{"compound": "cubic tin telluride (SnTe2)", "space_group": "Fd-3m", "method": "GGA-PBE", "density of states within about 0.4 eV of the Fermi level [states/eV per atom]": 0.641}
{"compound": "Co6Pd", "space_group": "P-3m1", "method": "GGA-PBEsol", "density of states within about 0.4 eV of the Fermi level [states/eV per atom]": 0.959, "spin polarisation near the Fermi level [%]": -52.42, "largest spin moment on one atom [μB]": 1.718}
{"compound": "trigonal SiC", "space_group": "P3m1", "method": "GFN1-xTB (tight binding)", "remark": "doubtful: it relaxed to a cell whose proportions differ from the given one's by over 8%", "density of states within about 0.4 eV of the Fermi level [states/eV per atom]": 0.104}
{"compound": "monoclinic SnGeSi", "space_group": "Cm", "method": "GGA-PBE", "density of states within about 0.4 eV of the Fermi level [states/eV per atom]": 0.135}
{"compound": "tetragonal copper manganese antimonide (CuMnSb)", "space_group": "I-4m2", "system": "uniaxial ε_[100] = -4.5%, ε_⊥ = 0", "method": "GGA-PBEsol", "density of states within about 0.4 eV of the Fermi level [states/eV per atom]": 0.435, "largest spin moment on one atom [μB]": 3.735, "energy relative to the unstrained cell [meV/atom]": 17.91, "uniaxial stress, positive in tension [GPa]": -7.043, "measured": "unstrained CuMnSb (F-43m): ordered moment 3.4 μB (for Mn, 10 K, time-of-flight neutron powder diffraction refinement)"}
{"compound": "FeI2", "space_group": "P-3m1", "system": "+2% uniaxial strain along [11-20], other dimensions held", "method": "DFT-LDA", "density of states within about 0.4 eV of the Fermi level [states/eV per atom]": 1.301, "largest spin moment on one atom [μB]": 3.252, "measured": "unstrained FeI2 (P-3m1): ordered moment 3.7 μB (for Fe)"}
{"compound": "orthorhombic Ta-Ti-Co-Al compound TaTiCo6Al4", "space_group": "Pmm2", "method": "rev-vdW-DF2", "density of states within about 0.4 eV of the Fermi level [states/eV per atom]": 0.593, "spin polarisation near the Fermi level [%]": 20.35, "largest spin moment on one atom [μB]": 0.546}
{"compound": "In2B5AlN8", "space_group": "P3m1", "system": "-1% biaxial strain in the (0001) plane", "method": "GGA-PBE", "density of states within about 0.4 eV of the Fermi level [states/eV per atom]": 0.073, "energy relative to the unstrained cell [meV/atom]": 2.764, "mean in-plane stress, positive in tension [GPa]": -4.711}
{"compound": "orthorhombic Au-Pd-In compound AuPd9In2", "space_group": "Cmmm", "system": "under 6 GPa pressure", "method": "r²SCAN+rVV10", "remark": "doubtful", "density of states within about 0.4 eV of the Fermi level [states/eV per atom]": 0.707}
{"compound": "orthorhombic titanium tantalum cobalt silicide (TiTaCo2Si2)", "space_group": "Pmn21", "system": "+1% strain applied along the [001] axis", "method": "AM05", "density of states within about 0.4 eV of the Fermi level [states/eV per atom]": 0.643}
{"compound": "trigonal ordered GeS0.8Se1.2", "space_group": "P-3m1", "system": "(0001) in-plane biaxial strain of +1.2%", "method": "rev-vdW-DF2", "density of states within about 0.4 eV of the Fermi level [states/eV per atom]": 0.263, "energy relative to the unstrained cell [meV/atom]": 2.670, "mean in-plane stress, positive in tension [GPa]": 1.677}
{"compound": "orthorhombic Pt10In2CSe", "space_group": "Pmmm", "method": "GGA-PBE", "density of states within about 0.4 eV of the Fermi level [states/eV per atom]": 0.401}
{"compound": "trigonal AlBN2", "space_group": "P3m1", "system": "under 4.5 GPa pressure", "method": "revPBE+D3", "remark": "doubtful", "density of states within about 0.4 eV of the Fermi level [states/eV per atom]": 0.257}
{"compound": "orthorhombic cobalt ruthenium oxide (Co2RuO4)", "space_group": "Imma", "system": "+2% strain applied along the [010] axis", "method": "GGA-PBE", "density of states within about 0.4 eV of the Fermi level [states/eV per atom]": 0.552, "spin polarisation near the Fermi level [%]": -12.93, "largest spin moment on one atom [μB]": 2.149, "energy relative to the unstrained cell [meV/atom]": 2.515, "uniaxial stress, positive in tension [GPa]": 4.010}
{"compound": "orthorhombic calcium ruthenium oxide (Ca2RuO4)", "space_group": "Cmce", "method": "GGA-PBEsol", "density of states within about 0.4 eV of the Fermi level [states/eV per atom]": 0.416, "spin polarisation near the Fermi level [%]": -7.95, "largest spin moment on one atom [μB]": 0.816, "measured": "Ca2RuO4 (Pbca): ordered moment 1.3 μB (for Ru, by neutron diffraction, on a powder)"}
{"compound": "SnP2", "space_group": "Pa-3", "method": "revTPSS", "density of states within about 0.4 eV of the Fermi level [states/eV per atom]": 0.215}
{"compound": "monoclinic Ta2W2S5Se3", "space_group": "Cm", "system": "(100) in-plane biaxial strain of +1.5%", "method": "PBE+D3(BJ)", "density of states within about 0.4 eV of the Fermi level [states/eV per atom]": 0.398, "energy relative to the unstrained cell [meV/atom]": 6.159, "mean in-plane stress, positive in tension [GPa]": 3.583}
{"compound": "VTi3Si8", "space_group": "Amm2", "method": "DFT-LDA", "density of states within about 0.4 eV of the Fermi level [states/eV per atom]": 0.411}
{"compound": "hexagonal tungsten manganese silicide (W2Mn3Si)", "space_group": "P63/mmc", "system": "-2.4% strain applied along the [0001] axis", "method": "GGA-PBEsol", "density of states within about 0.4 eV of the Fermi level [states/eV per atom]": 1.075, "spin polarisation near the Fermi level [%]": 25.65, "largest spin moment on one atom [μB]": 1.186, "energy relative to the unstrained cell [meV/atom]": 9.798, "uniaxial stress, positive in tension [GPa]": -10.74}
{"compound": "rhombohedral ruthenium tantalum oxide (RuTa3O8)", "space_group": "R-3", "system": "in the unit cell of RuIr3O8", "method": "GGA-PBEsol", "remark": "doubtful: the average over energy may be far from the value at the Fermi level itself, and can even change the other way", "density of states within about 0.4 eV of the Fermi level [states/eV per atom]": 0.373}
{"compound": "trigonal hafnium titanium niobium nitride (HfTiNbN3)", "space_group": "P-3m1", "system": "-1.5% strain applied along the [0001] axis", "method": "r²SCAN", "density of states within about 0.4 eV of the Fermi level [states/eV per atom]": 0.381, "energy relative to the unstrained cell [meV/atom]": 2.018, "uniaxial stress, positive in tension [GPa]": -4.550}
{"compound": "Mn4CdO8", "space_group": "C2/m", "method": "GGA-PBE", "remark": "doubtful", "density of states within about 0.4 eV of the Fermi level [states/eV per atom]": 0.375, "spin polarisation near the Fermi level [%]": 46.92}
{"compound": "orthorhombic rhenium titanium molybdenum telluride (ReTiMo2Te8)", "space_group": "Pmm2", "system": "strained +1.12% in shear between [100] and [010]", "method": "r²SCAN", "density of states within about 0.4 eV of the Fermi level [states/eV per atom]": 0.518}
{"compound": "hexagonal Ti-Cd-Tl-Sn compound Ti12Cd2TlSn", "space_group": "P-6m2", "method": "r²SCAN", "density of states within about 0.4 eV of the Fermi level [states/eV per atom]": 1.136}
{"compound": "monoclinic hafnium zirconium nitride (HfZr2N3)", "space_group": "C2/m", "method": "GGA-PBE", "density of states within about 0.4 eV of the Fermi level [states/eV per atom]": 0.321, "energy relative to the P2/m order [meV/atom]": -2.243}
{"compound": "TaW3GeSi7", "space_group": "Cm", "method": "GGA-PBE", "remark": "doubtful: the average over energy may be far from the value at the Fermi level itself, and can even change the other way", "density of states within about 0.4 eV of the Fermi level [states/eV per atom]": 0.220}
{"compound": "Ge3Si8C", "space_group": "Cm", "system": "-4.5% uniaxial strain along [100]", "method": "SCAN", "density of states within about 0.4 eV of the Fermi level [states/eV per atom]": 0.069}
{"compound": "PbSiGe2", "space_group": "P-4m2", "system": "P-4m2 order", "method": "DFT-LDA", "density of states within about 0.4 eV of the Fermi level [states/eV per atom]": 0.157}
{"compound": "tetragonal zirconium platinum silicide (ZrPtSi)", "space_group": "P42/mmc", "method": "DFT-LDA", "density of states within about 0.4 eV of the Fermi level [states/eV per atom]": 0.644}
{"compound": "orthorhombic titanium tungsten vanadium oxide (Ti2WVO8)", "space_group": "Cmmm", "method": "WC", "remark": "not the ground state", "density of states within about 0.4 eV of the Fermi level [states/eV per atom]": 0.480, "spin polarisation near the Fermi level [%]": 44.02, "largest spin moment on one atom [μB]": 1.770}
{"compound": "tetragonal Cu2CoSiS4", "space_group": "I-42m", "method": "GGA-PBEsol", "density of states within about 0.4 eV of the Fermi level [states/eV per atom]": 0.409, "largest spin moment on one atom [μB]": 1.924}
{"compound": "monoclinic RhBi2", "method": "revPBE", "density of states within about 0.4 eV of the Fermi level [states/eV per atom]": 0.413}